How well do first-principles methods describe CsLaFeZr6Cl18 (P-31c)?

Volume. Calculations give 27 Å³/atom with r²SCAN+rVV10. In the lab it is 27.32 Å³/atom (diffraction).